DFT results

| Crystal | Space group | Case | Method | Result | measured |
|---|---|---|---|---|---|
| V2RhGa | I4/mmm | - | DFT-r2SCAN | a-axis lattice constant 4.124 angstrom; c 12.61 angstrom | - |
| tetragonal Pt2Si | - | Zr incorporated on the Pt sublattice (ZrPt), substitution level 1/16 | DFT-r2SCAN | a-axis lattice constant 4.063 angstrom; c 5.747 angstrom; average distance from the dopant site to its 10 nearest neighbors 2.778 angstrom; change in average atomic volume 2.351 % | - |
| A7 Sb | - | - | DFT-r2SCAN | a-axis lattice constant 4.340 angstrom; c 11.62 angstrom | a = 4.31, c = 11.279 Å (powder, 298 K) |
| hP12-WB2 | P63/mmc | Cd incorporated on the W sublattice (CdW), substitution level 1/16 | DFT-r2SCAN | a-axis lattice constant 3.015 angstrom; c 14.09 angstrom; average distance from the dopant site to its 10 nearest neighbors 2.464 angstrom; change in average atomic volume 1.173 % | - |
| CoNiCu2 | P-6m2 | Al substituting for Ni, 1 in 9 | DFT-PBEsol | a-axis lattice constant 2.468 angstrom; c 8.277 angstrom; average distance from the dopant site to its 12 nearest neighbors 2.504 angstrom; change in average atomic volume 0.653 % | - |
| orthorhombic RhAsS | Pca21 | Ni incorporated on the Rh sublattice (NiRh), substitution level 1/8 | DFT-r2SCAN | a-axis lattice constant 5.799 angstrom; b lattice parameter 5.810 angstrom; c 5.791 angstrom; average distance from the dopant site to its 6 nearest neighbors 2.403 angstrom; change in average atomic volume -0.441 % | - |
| cubic Pd13Te3 (palladium telluride) | Fd-3m | In incorporated on the Pd sublattice (InPd) (next to 10 Pd and 4 Te), substitution level 1/26 | DFT-r2SCAN | a-axis lattice constant 12.87 angstrom; average distance from the dopant site to its 14 nearest neighbors 2.994 angstrom; change in average atomic volume 2.017 % | - |
| Hf2ZrNi4Si4 | C2/m | - | DFT-r2SCAN | a-axis lattice constant 7.421 angstrom; b lattice parameter 12.59 angstrom; c 3.831 angstrom | - |
| monoclinic In3P2Sb | P21 | Sn incorporated on the Sb sublattice (SnSb), substitution level 1/4 | DFT-PBEsol | a-axis lattice constant 4.178 angstrom; b lattice parameter 7.100 angstrom; c 11.55 angstrom; average distance from the dopant site to its 4 nearest neighbors 2.759 angstrom; change in average atomic volume -0.472 % | - |
| trigonal Si3CGe2 | P3m1 | As incorporated on the Ge sublattice (AsGe) (site 1 of 2), substitution level 1/8 | DFT-r2SCAN | a-axis lattice constant 3.675 angstrom; c 8.984 angstrom; average distance from the dopant site to its 4 nearest neighbors 2.361 angstrom; change in average atomic volume 0.316 % | - |
| rhombohedral InGaZnO4 (indium gallium zinc oxide) | R3m | vanadium incorporated on the In sublattice, substitution level 1/4 | DFT-r2SCAN | a-axis lattice constant 3.286 angstrom; c 25.65 angstrom; average distance from the dopant site to its 6 nearest neighbors 2.072 angstrom; change in average atomic volume -1.938 % | - |
| trigonal Sc3RhGa3Si2 (scandium rhodium gallium silicide) | P31m | - | DFT-r2SCAN | a-axis lattice constant 6.574 angstrom; c 4.032 angstrom | - |